DFT results

SevenNet-0 (machine-learned potential) gives monoclinic NbP2Ta (Pc) an average volume per atom of 16 A^3/atom.

DFT (PBE) gives TaMoPt4Si6 (Pm) (+1.6% uniaxial strain along [001]) an average volume per atom of 15 A^3/atom.

DFT (PBE) predicts that cubic LuO3Y (Pm-3m) has an average volume per atom of 15 A^3/atom.

PET-MAD-S 1.6 (machine-learned potential) predicts that rhombohedral AlGa2InSb4 (R3m) ((0001) plane strained biaxially by -3%) has an average volume per atom of 29 A^3/atom.

DFT-LDA predicts that HfGeN2 (P4/mmm) has an average volume per atom of 11 A^3/atom.

DFT (PBE) gives Zr6CN5 (C2/m) an average volume per atom of 12 A^3/atom.

optB88-vdW predicts that cubic Cl6CsRbSn (F-43m) has an average volume per atom of 30 A^3/atom.

Experimentally, MnS (F-43m) has a volume of 21.95 Å³/atom (diffraction). SevenNet-l3i5 (machine-learned potential) predicts that hexagonal manganese sulfide (MnS) (P63/mmc) has an average volume per atom of 17 A^3/atom.

DFT (PBE) predicts that Li2TaNbO6 (R3) (+1% biaxial strain in the (0001) plane) has an average volume per atom of 11 A^3/atom.

DFT (PBEsol) predicts that hexagonal AgBSn (P63/mmc) has an average volume per atom of 17 A^3/atom.

Measurements on unstrained GaP (F-43m) find a volume of 20.24 Å³/atom (diffraction). MACE-MPA-0 (machine-learned potential) gives zinc-blende GaP (F-43m) (+0.8% biaxial strain in the (001) plane) an average volume per atom of 21 A^3/atom.

Experimentally, SbAs (R-3m) has a volume of 25.35 Å³/atom (diffraction). DFT (r2SCAN) predicts that SbAs (R3m) has an average volume per atom of 26 A^3/atom.

MACE-MPA-0 (machine-learned potential) predicts that LaCo2GeSi (I4mm) has an average volume per atom of 17 A^3/atom.

rev-vdW-DF2 gives rhombohedral Bi2MnSe2Te2 (R3m) ((0001) plane strained biaxially by +2%) an average volume per atom of 29 A^3/atom.

DFT (PBEsol) predicts that full-Heusler GeLiPd2 has an average volume per atom of 13 A^3/atom.

r2SCAN+rVV10 predicts that orthorhombic AsBrSn2 (Amm2) (at 1 GPa) has an average volume per atom of 27 A^3/atom.

DFT (PBEsol) gives monoclinic In4SSe2Te (Cm) an average volume per atom of 27 A^3/atom.

r2SCAN+D3(BJ) gives tetragonal AlBN2 (P-4m2) ((110) plane strained biaxially by +1%) an average volume per atom of 8 A^3/atom.

In the lab, unstrained CoMo2S4 (C2/m) shows a volume of 15.82 Å³/atom (diffraction). MACE-MPA-0 (machine-learned potential) gives monoclinic CoMo2S4 (C2/m) ((010) plane strained biaxially by -2.25%) an average volume per atom of 15 A^3/atom.

EAM (force field) predicts that orthorhombic Mo4Ta (Fmmm) has an average volume per atom of 16 A^3/atom.

SevenNet-0 (machine-learned potential) predicts that monoclinic Co4LaP4Y (C2/m) has an average volume per atom of 15 A^3/atom.

DFT (PBE) gives cubic perovskite strontium hafnate an average volume per atom of 14 A^3/atom.

PBEsol+D3 predicts that rhombohedral AlGaO3 (R-3) ((0001) plane strained biaxially by -1.6%) has an average volume per atom of 9 A^3/atom.

Experiment gives Cu2O (Pn-3m) a volume of 12.96 Å³/atom (diffraction). DFT-LDA gives cuprite cuprous oxide an average volume per atom of 12 A^3/atom.